DFT results

crystal, space group, system, experiment, method, result
wurtzite GaP, P63mc, -, GaP (F-43m): volume = 20.24 Å³/atom (diffraction), PBE, volume 21 Å³ per atom
GaIn2AlN4, "Pm, No. 6", "(2,2) superlattice", -, r2SCAN, electron effective mass 0.13 electron masses